When tetragonal BiOCl is calculated with optB86b-vdW, the average volume per atom is 18.8 Å³ per atom. When it is measured, the volume is 18.52 Å³/atom (diffraction).
When thortveitite-type Mn2P2O7 [C2/m] is calculated with r2SCANh, the calculated minimum vertical gap between the valence and conduction bands is 4.87 eV.
We ran GGA-PBEsol on full-Heusler Ru₂TiGe and found that its average volume per atom is 13.6 Å³ per atom.
We ran PBE+D3 on A15 Ti₃Ir and found that its vL is 4.74 km s⁻¹, its vT is 1.44 km s⁻¹ and its Debye temperature is 197 K. Measurements on it find a Debye temperature of 239 K (polycrystal, calorimetric, T³ term of the low-temperature heat capacity).
We ran revPBE+D3 on K2Mo3O10 [C2/c] and found that its calculated band gap Eg is 3.34 eV.
When alpha-Sr₃(PO₄)₂ [R3̄m, #166] is calculated with revTPSS, the average volume per atom is 12.8 Å³ per atom. Measurements on it find a volume of 12.76 Å³/atom (diffraction).
When Pb₄V₂O₄(Se₂O₅)(SeO₃)₄ [Fdd2, #43] is calculated with optB86b-vdW, the average volume per atom is 15.0 Å³ per atom. Experimentally, it has a volume of 15.07 Å³/atom (296 K, diffraction).
We ran r2SCAN+D4 on Fe₃Al₂Si₄ [Cmcm, #63] and found that its magnetic moment is 0.00 μB per atom.
We ran optB88-vdW on klockmannite CuSe [P63/mmc] and found that its average volume per atom is 20.6 Å³ per atom. In experiments on it, the volume is 19.31 Å³/atom (diffraction).
When MnNb₂O₆ [Pbcn, #60] is calculated with BLYP, the high-frequency dielectric constant ε∞ is 6.68.
When wurtzite CdSe is calculated with vdW-DF3-opt2, the lattice parameter along the a axis is 4.334 Å and the c is 7.088 Å. Experiment gives CdSe (P63mc) a = 4.299, c = 7.011 Å (wurtzite).
When C15 NdIr₂ is calculated with HSEsol, the formation energy from the elements is -0.77 eV per atom. Experimentally, it has a formation enthalpy of -0.701 eV per atom (give or take 0.016, by direct synthesis calorimetry).
When B1 BaTe (based on the r²SCAN-rVV10 crystal structure) is calculated with LAK, the calculated minimum vertical gap between the valence and conduction bands is 2.38 eV.
We ran revTPSS on rock-salt MgS and found that its TO(Γ) frequency is 239 cm⁻¹. Measurements on it find a zone-centre TO phonon of 237 cm⁻¹ (NaCl type).
We ran HSE06 with spin-orbit coupling on Ba₆BiB₃S₁₂ [P2₁/c, #14] (based on the r²SCAN-rVV10 crystal structure) and found that its calculated band gap Eg is 3.09 eV.
When half-Heusler MnNiSb is calculated with vdW-DF2, the formation energy from the elements is -0.09 eV per atom.
We ran HSEsol on α-Ge and found that its TO(Γ) frequency is 307 cm⁻¹ and its νLO(Γ) is 307 cm⁻¹. When Ge (Fd-3m) is measured, the zone-centre TO phonon is 298 cm⁻¹ (diamond, 300 K, Raman) and the zone-centre LO phonon is 301 cm⁻¹ (diamond, 298 K).
When BaCuSeF [P4/nmm, #129] is calculated with BEEF-vdW, the formation energy from the elements is -2.11 eV per atom.
When orthorhombic LaFeO₃ [Pnma, #62] is calculated with r2SCAN+rVV10, the local spin moment on Fe is 3.79 μB. In experiments on it, the ordered moment is 4.6 μB (orthorhombic perovskite, for Fe).
When filled skutterudite PrFe₄P₁₂ is calculated with PBE+U, the C33 is 292 GPa, the C44 is 122 GPa and the C66 is 117 GPa.
We ran revTPSS on rock-salt AgCl [Fm3̄m, #225] and found that its lattice parameter along the a axis is 5.527 Å. In the lab, it shows a = 5.55 Å.
When half-Heusler TiCoSb is calculated with optB86b-vdW, the vL is 5.78 km s⁻¹, the vT is 3.20 km s⁻¹ and the Debye temperature is 415 K. In the lab, it shows a longitudinal speed of sound of 5.691 km/s (half-Heusler, ceramic), a transverse speed of sound of 3.237 km/s and a Debye temperature of 417 K (half-Heusler, from elastic constants, sound velocity measurement).
When Cs4Ge(P2Se6)2 [Pca21] is calculated with vdW-DF3-opt2, the lattice parameter along the a axis is 14.212 Å, the cell parameter along the b axis is 7.478 Å and the c is 24.523 Å. When it is measured, a = 14.327, b = 7.62, c = 24.63 Å (293 K, diffraction, on the paper's own axes).
We ran revPBE+D3 on B1 YbTe and found that its K0 is 44 GPa. Measurements on YbTe (Fm-3m) find a bulk modulus of 46 GPa (298 K).